{"formula": "CsCuTe", "sg": "P21/m", "xc": "HSE06", "ω_max(Γ) of the simulation cell [1/cm]": 276.4}
{"formula": "K2TlVSe4 (potassium thallium vanadium selenide)", "sg": "I-42m", "case": "ε_[001] = -2%, uniaxial", "xc": "PBEsol", "calculated minimum vertical band gap [eV]": 1.226}
{"formula": "RuPdP (ruthenium palladium phosphide)", "sg": "F-43m", "xc": "SOGGA", "formation energy from the elements [eV atom⁻¹]": -0.55}
{"formula": "Sn3S2Se4", "sg": "P-3m1", "xc": "HSE12s", "calculated minimum vertical band gap [eV]": 1.810}
{"formula": "Ba3Au2Cd2As4 (barium gold cadmium arsenide)", "sg": "P-3m1", "case": "with the lattice vectors of Ba3Au2Zn2As4", "xc": "PBEsol", "remark": "without LO-TO splitting", "highest phonon wavenumber at q = 0 (without LO–TO splitting) [1/cm]": 179}
{"formula": "Au2RbKCs2P2", "sg": "Pm", "xc": "PBEsol", "G_VRH [GPa]": 7.02, "E_VRH [GPa]": 18.91, "ω_max(Γ) of the simulation cell [1/cm]": 307.6, "enthalpy of mixing ΔH_mix from the Pm end members Cs3RbAu2P2 and K3RbAu2P2 [meV per atom]": 8.750, "VRH Poisson's ratio": 0.347, "longitudinal sound velocity v_l (polycrystalline) [km/s]": 2.312}
{"formula": "BaSr3Co2Pd2N2", "sg": "Fmmm", "xc": "PBEsol", "mean density of states in a window of roughly ±0.2 eV centred on E_F [states/eV per atom]": 0.430}
{"formula": "TiK2F4Cl2", "sg": "C2/m", "xc": "PBE0", "cell volume per atom [Å³ per atom]": 20.2}
{"formula": "AgScBaS2Te", "sg": "Cmcm", "xc": "r2SCAN", "ω_max(Γ) of the simulation cell [1/cm]": 285.1}
{"formula": "chalcostibite CuSbS2", "sg": "Pnma", "xc": "HSE06", "cell volume per atom [Å³ per atom]": 21.0, "measured": "volume 20.70 Å³/atom (diffraction)"}
{"formula": "V-Ru-Pd-Au compound VRuPdAu", "sg": "Pmmm", "xc": "PBEsol+DMFT", "calculated E_gap [eV]": 0.00}
{"formula": "NbW2", "sg": "Fd-3m", "xc": "HSE06", "remark": "doubtful: it includes the strain energy of another functional's geometry", "formation energy from the elements [eV atom⁻¹]": 0.12}
{"formula": "Ni-Ag-Al compound NiAgAl", "sg": "Cmcm", "xc": "HSE06", "remark": "doubtful: it relaxed to a cell whose proportions differ from the given one's by over 8%", "calculated E_gap [eV]": 0.00}
{"formula": "sphalerite-type CdSe", "case": "-3% biaxial strain parallel to (110), zero out-of-plane strain", "xc": "HSE06", "lowest optical-branch frequency at the BZ center (negative for an imaginary mode) [1/cm]": 179.3}
{"formula": "ZrMo3CN3", "sg": "Amm2", "xc": "r2SCAN", "volumetric mass density [g/cm^3]": 8.414, "mean nearest-neighbour (NN) spacing [Å]": 2.135, "unit-cell edge length a [Å]": 3.018, "b-axis lattice constant [Å]": 8.575, "lattice parameter c [Å]": 6.605, "Mo-site bond length averaged over the 6 nearest neighbours [Å]": 2.203}
{"formula": "Sc2CdO4 (scandium cadmium oxide)", "sg": "R3m", "xc": "PBEsol", "K_0 [GPa]": 152}
{"formula": "Ba3Mg2As4 (barium magnesium arsenide)", "sg": "C2/m", "xc": "r2SCAN", "cell volume per atom [Å³ per atom]": 29.8}
{"formula": "Pt-Ag-Cu compound PtAgCu3", "sg": "R3m", "xc": "TASK", "mean density of states in a window of roughly ±0.2 eV centred on E_F [states/eV per atom]": 0.298}
{"formula": "TiVB4 (titanium vanadium boride)", "sg": "P6/mmm", "xc": "r2SCAN", "ρ_ab (phonon-limited, 300 K) [uOhm cm]": 7.658, "phonon contribution to the c-axis resistivity at 300 K [uOhm cm]": 8.943, "λ_e-ph": 0.301, "electronic mean free path ℓ at 300 K [nm]": 12.15}
{"formula": "Co-Sn compound CoSn2", "sg": "I4/mcm", "case": "uniaxial strain ∥ [100]: +2.4%, transverse dimensions constant", "xc": "HSE06", "mean density of states in a window of roughly ±0.2 eV centred on E_F [states/eV per atom]": 0.323, "energy difference ΔE with respect to the unstrained lattice [meV per atom]": 7.419, "σ_uniaxial (tensile > 0) [GPa]": 5.300}
{"formula": "AlCuSeS", "sg": "Pm", "xc": "optB88-vdW", "enthalpy of mixing ΔH_mix from the P42/m end members CuAlSe2 and CuAlS2 [meV per atom]": 1.286}
{"formula": "TaW2S2Se4", "sg": "P3m1", "xc": "HSE06", "calculated E_gap [eV]": 0.00}
{"formula": "InSnSb2", "sg": "R-3m", "xc": "PET-OMat-S (machine-learned potential)", "K_0 [GPa]": 53}
{"formula": "HfZrPtS6 (hafnium zirconium platinum sulfide)", "sg": "P3m1", "case": "biaxial ε_∥ = +1.5%, (0001) plane", "xc": "HSE06+D3(BJ)", "calculated E_gap [eV]": 1.02}